PBE predicts that Ag2ZnO2 [P21/c] (-1% biaxial strain in the (100) plane) has a volume per atom of 14.9 Å3/atom.

MACE-MPA-0 (machine-learned potential) predicts that Pb4Pd [Ccce] (+0.5% uniaxial strain along [010]) has a volume per atom of 28.6 Å3/atom.

AM05 predicts that Pb3Si5 [Amm2] has a volume per atom of 26.8 Å3/atom.

PBE gives Cd2SeTe [P-4m2] a volume per atom of 32.7 Å3/atom.

PBE+D3 gives AlBNAs [P-6m2] (-0.5% biaxial strain in the (0001) plane) a volume per atom of 15.6 Å3/atom.

rev-vdW-DF2 predicts that 2H-tungsten diselenide [P63/mmc] has a volume per atom of 20.6 Å3/atom. Measurements on WSe2 (P63/mmc) find a volume of 20.15 Å³/atom (diffraction).

PBE predicts that In5As3Sb2 [Imm2] has a volume per atom of 32.2 Å3/atom.

PBE predicts that B1 calcium sulfide (+2% uniaxial strain along [001]) has a volume per atom of 23.7 Å3/atom. As measured, unstrained CaS (Fm-3m) has a volume of 23.03 Å³/atom (diffraction).

PBE+D3(BJ) gives NbMnS4 [P-6m2] (remark: not the ground state) a volume per atom of 17.0 Å3/atom.

CHGNet 0.3.0 (machine-learned potential) gives KLaCrO3 [C2] (+1.6% biaxial strain in the (001) plane) a volume per atom of 15.9 Å3/atom.

PET-OMat-S (machine-learned potential) gives VNbN2 [P-6] (+1.5% biaxial strain in the (0001) plane) a volume per atom of 10.2 Å3/atom.

MACE-MPA-0 (machine-learned potential) gives TaGe [P63/mmc] a volume per atom of 21.8 Å3/atom.

MACE-MPA-0 (machine-learned potential) gives CaPbRu2O6 [Imm2] a volume per atom of 12.3 Å3/atom.

SCAN predicts that rocksalt strontium oxide (at 5 GPa) has a volume per atom of 16.4 Å3/atom. Measurements on SrO (Fm-3m) at ambient pressure find a volume of 17.01 Å³/atom (diffraction).

PET-OMat-S (machine-learned potential) predicts that In6GaP7 [R3m] has a volume per atom of 25.7 Å3/atom.

PET-MAD-S 1.6 (machine-learned potential) gives PdPtF8 [C2] a volume per atom of 12.7 Å3/atom.